Simulation summary

Formula; Symmetry; System; Theory; Remark; Result; measured
SnSi₁₁; C222, No. 21; (001) biaxial strain, ε = +1.5%; GFN1-xTB (tight binding); -; cell volume per atom 17.6 A^3/atom; -
BaPbSn2O6; P4/mmm; -; PBEsol; -; lowest optical phonon frequency at Γ (imaginary shown as negative) -83.10 cm-1; -
NbC; Fm3̄m, No. 225; in the unit cell of ZrC; r2SCAN; -; "electronic density of states near the Fermi level (within about 0.2 eV) 0.427 states/eV per atom; average Fermi velocity 7.299 10⁵ m/s"; -
beta-GaS; P6₃/mmc, No. 194; (0001) biaxial strain, ε = -2.25%; PBE+D3; -; "E_strained − E_unstrained 10.15 meV atom⁻¹; average in-plane stress (tensile positive) -3.206 GPa"; -
InSc₂YN₄; I4/mmm, No. 139; -; PBEsol; -; lowest optical phonon frequency at Γ (imaginary shown as negative) 115.9 cm-1; -
PdCoFe₂; P4/mmm, No. 123; -; LDA; without LO-TO splitting; highest-frequency Γ mode without LO–TO splitting 288 cm-1; -
WTeMo2O12; I4mm; +1% biaxial strain in the (001) plane; PBE; -; "lattice parameter a 7.683 Å; cell parameter along the c axis 7.749 Å; crystallographic density Dx 5.049 g/cm^3; mean nearest-neighbour distance 1.875 Å; distance from tellurium to the closest atom in its first coordination shell 1.935 Å; maximum first-shell bond length around tellurium 1.953 Å"; -
δ-H₃AlO₃; -; (001) biaxial strain, ε = +1%; PBE; -; average electron effective mass 0.41 m_e; -
Mg2STe; P3m1; -; PET-OMat-S (machine-learned potential); -; lowest optical phonon frequency at Γ (imaginary shown as negative) 58.83 cm-1; -
Sb₂SSeTe; -; freestanding sheet, in-plane strain: +1.5%, biaxial; HSE06@PBE; doubtful; ionisation energy 5.38 eV; -
Ga3As2Sb; Pm; on the lattice of Al3As2Sb; MACE-MPA-0+D3(BJ) (machine-learned potential); -; "modulus of rigidity (Hill average) 29.73 GPa; Young's modulus (Voigt–Reuss–Hill average) 77.32 GPa; ν_VRH 0.301; longitudinal sound speed in the polycrystalline material 4.378 km s⁻¹; transverse sound velocity vt of the polycrystalline aggregate 2.338 km s⁻¹; elastic-constant Debye temperature TD 267.8 K"; -
Bi₃AsO₇; P1̄, No. 2; -; PBE; -; orientationally averaged effective hole mass (harmonic average) 1.912 m_e; -
SrHfO3; P4/mbm; -; SCAN; -; calculated band gap Eg 4.20 eV; SrHfO3 (cubic perovskite, Pm-3m): band gap = 6.1 eV
YLuO₃; P3m1, No. 156; -; PBE; -; lowest optical phonon frequency at Γ (imaginary shown as negative) 115.8 cm-1; -
ZrGe3O8; C222; on the lattice of ZrTi3O8; HSE06; -; calculated Eg (direct) 3.588 eV; -
AlPS₄; -; freestanding sheet, in the unit cell of CrPS₄; PBE; -; calculated Eg (direct) 2.193 eV; -
Al₂NP; P6̄m2, No. 187; -; LDA; -; calculated Eg (direct) 1.035 eV; -
LuSi2NbO8; I-4m2; -; MACE-MPA-0 (machine-learned potential); -; lowest optical phonon frequency at Γ (imaginary shown as negative) 136.2 cm-1; -
high-temperature clinoenstatite (MgSiO3); C2/c; +3% biaxial strain in the (001) plane, other dimensions held; PBE0; -; calculated band gap Eg 7.10 eV; unstrained MgSiO3 (enstatite, Pbca): band gap = 8.8 eV (300 K, normal-incidence specular reflectance)
Zn₃S₂Se; Cm, No. 8; -0.8% [100] uniaxial strain; WC; -; calculated Eg (direct) 1.608 eV; -
SnHfLaNaO₆; I4̄, No. 82; -1.6% [110] uniaxial strain; MS2; -; calculated Eg (direct) 4.504 eV; -
HfScLa₂; Pmm2, No. 25; -; LDA; -; average Fermi velocity 2.042 10⁵ m/s; -
zinc-blende ZnS; -; (001) biaxial strain, ε = -2.4%; LDA; -; "orientationally averaged effective hole mass (harmonic average) 0.348 m_e; E_strained − E_unstrained 7.031 meV atom⁻¹; average in-plane stress (tensile positive) -2.599 GPa"; unstrained ZnS (zincblende, F-43m): hole mass = 0.59 m_e (300 K)
L12 InPt₃; Pm3̄m, No. 221; -; MACE-MPA-0 (machine-learned potential); -; "longitudinal sound speed in the polycrystalline material 3.921 km s⁻¹; transverse sound velocity vt of the polycrystalline aggregate 1.844 km s⁻¹; elastic-constant Debye temperature TD 241.8 K"; Debye temperature = 272 K (Cu3Au type, calorimetric, extrapolated to 0 K)
Sb₂STe₂; R3m, No. 160; (0001) biaxial strain, ε = +0.5%; HSE06@PBE; doubtful: the k-points may have missed a band edge, or a crossing of bands; calculated band gap Eg 0.60 eV; -
CoFeNi2; P4mm; +1% uniaxial strain along [001]; EAM (force field); -; cell volume per atom 11.1 A^3/atom; -
bcc Fe; Im-3m; -; r2SCAN; -; "electronic density of states near the Fermi level (within about 0.2 eV) 0.733 states/eV per atom; average Fermi velocity 4.538 10⁵ m/s; spin polarization near the Fermi level -66.04 %; largest local spin magnetic moment μ_spin 2.784 Bohr magnetons"; ordered moment = 2.2 μB (for Fe, neutron scattering)
ZrW2VSi4; Pm; -; PBEsol; -; "electronic density of states near the Fermi level (within about 0.2 eV) 0.700 states/eV per atom; spin polarization near the Fermi level -8.75 %; largest local spin magnetic moment μ_spin 0.406 Bohr magnetons"; -
FeSi-type RuSi; -; -; r2SCAN; -; ΔHf -0.65 eV per atom; RuSi (phase not stated): formation enthalpy = -84.098 kJ/mol
SnO₂; Fddd, No. 70; -; PBEsol; -; "lowest optical phonon frequency at Γ (imaginary shown as negative) -108.3 cm-1; orientationally averaged electronic relative permittivity εr,∞ 3.024; long-wavelength refractive index n∞ averaged over polarisation directions 1.739"; "SnO2 (rutile, P42/mnm): electronic permittivity = 3.92 (low temperature); SnO2 (tetragonal, P42/mnm): refractive index = 1.996 (at 589 nm)"
D023 Al₃Hf; I4/mmm, No. 139; (100) biaxial strain, ε = +0.75%; r2SCAN; -; "cell parameter along the c axis 17.18 Å; crystallographic density Dx 6.332 g/cm^3; mean nearest-neighbour distance 2.815 Å; distance from aluminum to the closest atom in its first coordination shell 2.814 Å; maximum first-shell bond length around aluminum 3.004 Å; lattice strain Δd/d0 of the (100) planes -0.404 %"; unstrained Al3Hf (I4/mmm): a = 3.99, c = 17.15 Å (X-ray diffraction), density = 6.31 g/cm³ (X-ray)
hexagonal MoP; -; (101̄0) biaxial strain, ε = -2%; vdW-DF-cx; -; cell volume per atom 13.9 A^3/atom; unstrained MoP (P-6m2): volume = 14.35 Å³/atom (diffraction)